DFT results

We ran DFT-PBE on Cd2AsBr (11-20) in P3m1, No. 156 (4.2 Å film) and found that its ionization energy is 5.28 eV.

When the (010) surface of fergusonite YNbO4 in C2/c (10.9 Å film) is calculated with SevenNet-l3i5 (machine-learned potential), the surface energy is 0.98 J/m2.

We ran DFT (LDA) on I substituting for Se in WSSe in P-3m1 (1 in 8) (remark: doubtful: it includes the strain energy of another functional's geometry) and found that its substitution energy is 1.56 eV.

We ran SCAN on InGaN2 in Pmn21 and found that its calculated band gap is 0.58 eV. Measurements on In0.5Ga0.5N (alloy, wurtzite, P63mc) find a band gap of 1.75 eV (film, 295 K, optical absorption).

We ran rigid-ion Morse (force field) on ordered Mg0.5Zn0.5O in Pmmn, No. 59 and found that its volume is 9.3 Å³/atom.

We ran DFT-PBEsol on a (10-11) film of TiO (about 7 Å thick, with N for the outermost O) and found that its density of states within about 0.2 eV of the Fermi level is 0.506 states/eV per atom, its spin polarisation near the Fermi level is 1.77 % and its largest spin moment on one atom is 0.085 μB.

We ran DFT-PBE on NaLiSc2F8 in P2/m, No. 10 and found that its volume is 12.1 Å³/atom.

When a sheet of TiS2 in P-3m1 (5 layers) is calculated with PBE+D3(BJ), the cleavage energy is 0.57 J/m2.

We ran HSE06@PBE on the (001) surface of ZnWO4 in P2/c (10.0 Å film) and found that its calculated smallest direct gap is 5.264 eV.

We ran r2SCAN+rVV10 on SrPb3 in Pm-3m (remark: doubtful) and found that its density of states within about 0.4 eV of the Fermi level is 0.428 states/eV per atom.

We ran spline MEAM (force field) on titanium in P6/mmm, No. 191 and found that its volume is 17.2 Å³/atom. In the lab, Ti (P63/mmc) shows a volume of 17.66 Å³/atom (diffraction).

We ran DFT (LDA) on a neutral vacancy (site 1 of 2) in dhcp aluminum (48-atom cell, from the pure elements) (remark: doubtful: it includes the strain energy of another functional's geometry) and found that its defect formation energy is 0.64 eV.

We ran HSEsol on Zn replacing Al (site 2 of 3) in ordered AlP0.6Sb0.4 in I-4m2, No. 119 (4% Zn) and found that its calculated widest gap near the Fermi level is 1.201 eV, its calculated gap between filled and empty levels is 0.000 eV, its net spin moment of the cell is 1 μB and its largest spin moment on one atom is 0.041 μB.

When VNiF in R3m, No. 160 is calculated with DFT-PBE, the lattice constant a is 2.620 Å, the lattice constant c is 17.54 Å, the density is 6.148 g/cm³, the mean distance to the nearest neighbour is 2.202 Å and the shortest distance between two atoms is 2.084 Å.

When HfBiZn (110) in P4/mmm, No. 123 (9.1 Å film) is calculated with DFT-PBE (remark: doubtful: the cells may differ in a second way, such as a distortion that only some of them made, so their differences needn't come from the stated change), the density of states within about 0.2 eV of the Fermi level is 0.532 states/eV per atom.

When NiAs-type SnCu (10-10) in P6_3/mmc, No. 194 (10.7 Å film) is calculated with DFT-PBEsol, the work function is 4.41 eV.

When InGa2Al3N6 in P3m1, No. 156 is calculated with DFT-PBE, the lattice constant a is 3.223 Å and the lattice constant c is 15.82 Å.

We ran DFT-PBE on Ru replacing Pd (next to 12 Pd) in PtPd2 in P-3m1, No. 164 (1 in 16) and found that its lattice constant a is 2.781 Å, its lattice constant c is 13.71 Å, its mean distance from the doped site to its 12 nearest neighbours is 2.758 Å and its change in volume per atom is -0.484 %.

When a neutral Zn vacancy (site 1 of 3) in ordered Mg0.25Zn0.75O in P3m1, No. 156 (32-atom cell, from the pure elements) is calculated with DFT (LDA) (remark: doubtful: it includes the strain energy of another functional's geometry), the defect formation energy is 6.41 eV.

We ran LAK on NbWCSi in Pmm2, No. 25 and found that its density of states within about 0.4 eV of the Fermi level is 0.407 states/eV per atom.

When ordered MgS0.8Se0.2 in R3m, No. 160 is calculated with PET-OMAD-S+D3(BJ) (machine-learned potential), the volume is 22.5 Å³/atom.

We ran DFT (r2SCAN) on Al5InSb6 (10-10) in P31m, No. 157 (19.6 Å film) and found that its ionization energy is 4.97 eV.

When anti-Ruddlesden-Popper Ca4P2O (100) (8.9 Å film) is calculated with MACE-MPA-0 (machine-learned potential), the surface energy is 0.76 J/m2.

When a sheet of SnGeBr2I2 in P2/m, No. 10 (1 layer) is calculated with HSE06@PBE, the electron affinity is 3.95 eV.

When the (11-20) surface of Ga2CO in P3m1 (6.6 Å film) is calculated with WC (remark: doubtful: the gap is so narrow that the bands may be crossed or inverted), the calculated smallest direct gap is 0.123 eV.

We ran PBE+D3 on Te5Se (100) in P2, No. 3 (11.6 Å film) and found that its ionization energy is 4.98 eV.

We ran DFT-PBEsol on the (100) surface of Ti3Sn2Sb2 in C2/m (13.1 Å film) and found that its work function is 3.91 eV.

When the (11-20) surface of wurtzite CdS in P63mc (10.3 Å film) is calculated with DFT-PBEsol, the surface energy is 0.39 J/m2.

When Ta3NbGe2Se2 in C2, No. 5 is calculated with WC, the energy of formation is -0.38 eV/atom.

We ran PBE+D3(BJ) on Mg replacing Li in LiBGeO4 in I-4, No. 82 (under -1.2% of biaxial strain in the (001) plane, 1 in 8) (remark: doubtful: it includes the strain energy of another functional's geometry) and found that its substitution energy is 1.48 eV.

When a neutral Se vacancy (next to 3 Bi and 3 Sb) in a sheet of BiSbSe3 (35-atom cell, from the pure elements) is calculated with DFT (LDA), the defect formation energy is 1.79 eV.

We ran DFT-PBEsol on scandium aluminate in R3c, No. 161 and found that its calculated band gap is 4.70 eV.